Computed values

r2SCAN+D3(BJ) run on InSbSe3 (Cmc21), -1.5% uniaxial strain along [100] finished: cell volume per atom = 26.6 A^3/atom
PET-OMAD-S (machine-learned potential) run on Nb4C2SiSn (P-6m2) finished: cell volume per atom = 14.6 A^3/atom
HISS+SOC run on Zn3Hg4Se2Te5 (R3m), +2.4% biaxial strain in the (11-20) plane finished: cell volume per atom = 31.0 A^3/atom
r2SCAN+SOC run on ε1-Cu3Ge (Pmmn) finished: cell volume per atom = 12.4 A^3/atom
MACE-MPA-0 (machine-learned potential) run on V2MoO8 (Cmm2), -1% uniaxial strain along [100] finished: cell volume per atom = 14.1 A^3/atom [observed: unstrained V2MoO8 (Cmm2): volume 13.18 Å³/atom (diffraction)]
DFT (r2SCAN) run on gallium telluride (Ga3Te2) (C2/m) finished: cell volume per atom = 24.9 A^3/atom
PET-OMAD-S (machine-learned potential) run on magnesium lanthanum silver phosphide (MgLaAgP2) (P3m1) finished: cell volume per atom = 21.3 A^3/atom
DFT-PBEsol run on CaZrCo2 intermetallic (P4/mmm) finished: cell volume per atom = 16.8 A^3/atom
DFT (LDA) run on Mg2Zn2STe3 (Pmm2) finished: cell volume per atom = 27.4 A^3/atom
MACE-MPA-0 (machine-learned potential) run on SnBa2OS3 (Immm) finished: cell volume per atom = 24.9 A^3/atom
WC run on Ca2AsCl (P4/mmm) finished: cell volume per atom = 24.8 A^3/atom
PET-MAD-S 1.6+D3(BJ) (machine-learned potential) run on SrRu2O6 (P-31m), -3% biaxial strain in the (0001) plane finished: cell volume per atom = 13.2 A^3/atom
OFR2 run on sodium hafnium sulfide (NaHfS2) (R-3m) finished: cell volume per atom = 18.8 A^3/atom
HSE06+D3(BJ) run on Mo3S3Se2Te (P3m1) finished: cell volume per atom = 18.3 A^3/atom
AM05 run on scandium titanium boride (ScTiB4) (P6/mmm), 1 + 1 superlattice finished: cell volume per atom = 9.1 A^3/atom
SevenNet-l3i5+D3(BJ) (machine-learned potential) run on SnSTe (I212121) (remark: doubtful: it relaxed to a cell whose proportions differ from the given one's by over 8%) finished: cell volume per atom = 32.9 A^3/atom